K₃PS₂Se₂ (space group Fmm2, #42) | DFT-LDA | volume 26 Å³/atom
double perovskite Cs2AgInF6 (space group Fm-3m) | MACE-MPA-0 (machine-learned potential) | volume 20 Å³/atom
Ti₂La₃N₃O₄ (space group I-4m2, #119), at 4 GPa | DFT (PBEsol) | volume 13 Å³/atom
γ-CuI, (111) plane strained biaxially by -0.75% | PBEsol+D3 | volume 25 Å³/atom; vs observed: unstrained CuI (F-43m): volume 29.08 Å³/atom (diffraction)
ε-SnCu₃ (space group Pmmn, #59) | DFT (PBEsol) | volume 14 Å³/atom; vs observed: volume 14.05 Å³/atom (diffraction)
Ga₂AlInAs₂Sb₂ (space group Pm, #6) | DFT (PBEsol) | volume 27 Å³/atom
SrCaTi2O6 (space group I-42m), at 4 GPa | DFT-LDA | volume 11 Å³/atom
GaInCu₂O₄ (space group P-3m1, #164) | RPBE | volume 13 Å³/atom
gray selenium (Se), uniaxially strained by -1.6% along [11-20] | PBE+D4 | volume 24 Å³/atom; vs observed: unstrained Se (P3121): volume 26.10 Å³/atom (diffraction)
ZnHgCdTe₃ (space group Imm2, #44), (001) plane strained biaxially by -3% | Stillinger-Weber (force field) | volume 31 Å³/atom
B2 RhAl (space group Pm-3m) | revPBE | volume 14 Å³/atom
CsLaNb2O7 (space group P4/mmm), +2.25% uniaxial strain along [001] | MACE-MPA-0 (machine-learned potential) | volume 16 Å³/atom; vs observed: unstrained CsLaNb2O7 (P4/mmm): volume 15.49 Å³/atom (296 K, diffraction)